First-principles data

With PBEsol, we obtain for rock-salt hafnium carbide (Fm$\bar{3}$m, No. 225) a Hill-averaged Poisson ratio of 0.197, a polycrystalline P-wave velocity of 6.317 km s⁻¹, a transverse elastic wave velocity in the polycrystal of 3.880 km s⁻¹ and a θ$_{D}$ from the mean sound velocity of 553.2 K. Experiment gives it a Poisson's ratio of 0.18 (cubic) and a Debye temperature of 549 K (calorimetric, per gram-atom basis, average or preferred value, low-temperature heat capacity).

Calculations on cubic titanium disulfide with GFN1-xTB (tight binding) yield a Hill-averaged Poisson ratio of 0.246, a polycrystalline P-wave velocity of 4.089 km s⁻¹, a transverse elastic wave velocity in the polycrystal of 2.373 km s⁻¹ and a θ$_{D}$ from the mean sound velocity of 294.9 K. Experimentally, TiS2 (P-3m1) has a Debye temperature of 234 K (powder, calorimetric, from T^3 term, counting one atom per formula unit, low-temperature heat capacity).

With PBEsol, we obtain for KAl2Ga (F-43m) (remark: doubtful) a Hill-averaged Poisson ratio of 0.440, a transverse elastic wave velocity in the polycrystal of 1.239 km s⁻¹ and a θ$_{D}$ from the mean sound velocity of 151.3 K.

Calculations on ZrPtSi (F-43m) (on the lattice of TiPtSi) with optB88-vdW yield a Hill-averaged Poisson ratio of 0.368, a polycrystalline P-wave velocity of 5.888 km s⁻¹, a transverse elastic wave velocity in the polycrystal of 2.690 km s⁻¹ and a θ$_{D}$ from the mean sound velocity of 350.2 K.

With PBE, we obtain for antiperovskite La3InN (Pm-3m) a Hill-averaged Poisson ratio of 0.236, a polycrystalline P-wave velocity of 4.284 km s⁻¹, a transverse elastic wave velocity in the polycrystal of 2.518 km s⁻¹ and a θ$_{D}$ from the mean sound velocity of 276.6 K.

With PBEsol, we obtain for galena (lead(II) sulfide) (Fm$\bar{3}$m, No. 225) a Hill-averaged Poisson ratio of 0.268, a polycrystalline P-wave velocity of 3.659 km s⁻¹, a transverse elastic wave velocity in the polycrystal of 2.061 km s⁻¹ and a θ$_{D}$ from the mean sound velocity of 231.5 K. As measured, it has a Poisson's ratio of 0.267 (treated as isotropic solid), a longitudinal speed of sound of 3450 m/s (300 K, ultrasonic pulse-echo), a transverse speed of sound of 1910 m/s, or 1.91 km/s (NaCl type) and a Debye temperature of 228 K.

Calculations on α-sodium hydroxide with PBEsol (remark: doubtful) yield a Hill-averaged Poisson ratio of 0.292, a polycrystalline P-wave velocity of 4.821 km s⁻¹, a transverse elastic wave velocity in the polycrystal of 2.614 km s⁻¹ and a θ$_{D}$ from the mean sound velocity of 396.8 K.

Calculations on elpasolite cesium sodium yttrium fluoride (Fm$\bar{3}$m, No. 225) with vdW-DF-cx yield a Hill-averaged Poisson ratio of 0.247, a polycrystalline P-wave velocity of 3.642 km s⁻¹, a transverse elastic wave velocity in the polycrystal of 2.111 km s⁻¹ and a θ$_{D}$ from the mean sound velocity of 262.5 K.

Calculations on titanium orthosilicate (TiSiO$_{4}$) (F$\bar{4}$3m, No. 216) with PBE yield a Hill-averaged Poisson ratio of 0.392, a polycrystalline P-wave velocity of 8.869 km s⁻¹, a transverse elastic wave velocity in the polycrystal of 3.735 km s⁻¹ and a θ$_{D}$ from the mean sound velocity of 456.1 K.

With PBEsol, we obtain for inverse perovskite strontium lithium hydride (Pm$\bar{3}$m, No. 221) a Hill-averaged Poisson ratio of 0.104, a polycrystalline P-wave velocity of 6.084 km s⁻¹, a transverse elastic wave velocity in the polycrystal of 4.046 km s⁻¹ and a θ$_{D}$ from the mean sound velocity of 598.1 K.

With PBE+SOC, we obtain for rock-salt TiC (Fm-3m) a Hill-averaged Poisson ratio of 0.213, a polycrystalline P-wave velocity of 10.01 km s⁻¹, a transverse elastic wave velocity in the polycrystal of 6.047 km s⁻¹ and a θ$_{D}$ from the mean sound velocity of 918.8 K. Measurements on it find a Poisson's ratio of 0.19 (face centered cubic), a longitudinal speed of sound of 10.12 km/s (ceramic, ultrasonic pulse-echo), a transverse speed of sound of 6.1 km/s (ceramic, 96% dense, pulse-echo ultrasonic) and a Debye temperature of 845 K (calorimetric).

With r2SCAN, we obtain for B2 MgY (starting from the CsCl-type structure) a Hill-averaged Poisson ratio of 0.246.

With r2SCAN, we obtain for pyrite platinum diphosphide a Hill-averaged Poisson ratio of 0.222, a polycrystalline P-wave velocity of 6.364 km s⁻¹, a transverse elastic wave velocity in the polycrystal of 3.805 km s⁻¹ and a θ$_{D}$ from the mean sound velocity of 501.6 K.

With PBE, we obtain for zinc-blende GaN (F-43m) a Hill-averaged Poisson ratio of 0.274, an empirically predicted hardness H$_{V}$ of 14.67 GPa, a polycrystalline P-wave velocity of 7.395 km s⁻¹, a transverse elastic wave velocity in the polycrystal of 4.125 km s⁻¹ and a θ$_{D}$ from the mean sound velocity of 594.4 K. Measurements on GaN (F-43m) find a Knoop hardness of 1830 kgf/mm² (zincblende). Measurements on GaN (P63mc) find a Poisson's ratio of 0.255 (isotropic average of measured elastic constants) and a transverse speed of sound of 4.44 km/s (from the single-crystal elastic constants). Measurements on GaN (wurtzite, P63mc) find a longitudinal speed of sound of 8 km/s and a Debye temperature of 600 K.

With PBEsol, we obtain for ZnTe (F-43m) a Hill-averaged Poisson ratio of 0.293, a polycrystalline P-wave velocity of 3.807 km s⁻¹, a transverse elastic wave velocity in the polycrystal of 2.060 km s⁻¹ and a θ$_{D}$ from the mean sound velocity of 225.9 K. Experiment gives it a Poisson's ratio of 0.3, a longitudinal speed of sound of 3.8 km/s (298 K) and a Debye temperature of 223 K (zincblende, from elastic constants, low-temperature limit).

Calculations on vacancy-ordered double perovskite rubidium hexachlorozirconate (Fm$\bar{3}$m, No. 225) with BLYP yield a Hill-averaged Poisson ratio of 0.291, a polycrystalline P-wave velocity of 2.616 km s⁻¹, a transverse elastic wave velocity in the polycrystal of 1.420 km s⁻¹ and a θ$_{D}$ from the mean sound velocity of 146.5 K.

With PBEsol, we obtain for cubic perovskite BaNbO3 (Pm-3m) (remark: doubtful: two programs disagree under PBEsol) a Hill-averaged Poisson ratio of 0.281 and a polycrystalline P-wave velocity of 6.791 km s⁻¹.

With PBEsol, we obtain for Ge$_{3}$C (P$\bar{4}$m2, No. 115) (remark: doubtful: two programs disagree under PBEsol) a Hill-averaged Poisson ratio of 0.234.

Calculations on cubic strontium stannate (Pm$\bar{3}$m, No. 221) with PBEsol yield a Hill-averaged Poisson ratio of 0.250, a polycrystalline P-wave velocity of 6.696 km s⁻¹, a transverse elastic wave velocity in the polycrystal of 3.865 km s⁻¹ and a θ$_{D}$ from the mean sound velocity of 537.6 K.

Calculations on L12 Pt$_{3}$Pb (Pm$\bar{3}$m, No. 221) with PW91 yield a Hill-averaged Poisson ratio of 0.379, a polycrystalline P-wave velocity of 3.535 km s⁻¹, a transverse elastic wave velocity in the polycrystal of 1.559 km s⁻¹ and a θ$_{D}$ from the mean sound velocity of 200.4 K.

With PBEsol, we obtain for cubic perovskite cesium germanium triiodide a Hill-averaged Poisson ratio of 0.250, a polycrystalline P-wave velocity of 2.816 km s⁻¹, a transverse elastic wave velocity in the polycrystal of 1.625 km s⁻¹ and a θ$_{D}$ from the mean sound velocity of 157.5 K.

Calculations on gallium phosphide (GaP) with r2SCAN yield a Hill-averaged Poisson ratio of 0.243, an empirically predicted hardness H$_{V}$ of 8.458 GPa, a polycrystalline P-wave velocity of 6.371 km s⁻¹, a transverse elastic wave velocity in the polycrystal of 3.711 km s⁻¹ and a θ$_{D}$ from the mean sound velocity of 447.4 K. Measurements on it find a Poisson's ratio of 0.31 (single crystal), a Knoop hardness of 9.5 GPa, a longitudinal speed of sound of 6.3 km/s, a transverse speed of sound of 3.75 km/s and a Debye temperature of 445 K (cubic, 300 K).

With LDA, we obtain for L12 Pt3Zn (Pm-3m) a Hill-averaged Poisson ratio of 0.354, a polycrystalline P-wave velocity of 4.473 km s⁻¹, a transverse elastic wave velocity in the polycrystal of 2.126 km s⁻¹ and a θ$_{D}$ from the mean sound velocity of 293.1 K.

With PBE, we obtain for MgPb$_{3}$ (Pm$\bar{3}$m, No. 221) a Hill-averaged Poisson ratio of 0.379, a polycrystalline P-wave velocity of 2.414 km s⁻¹, a transverse elastic wave velocity in the polycrystal of 1.067 km s⁻¹ and a θ$_{D}$ from the mean sound velocity of 115.4 K.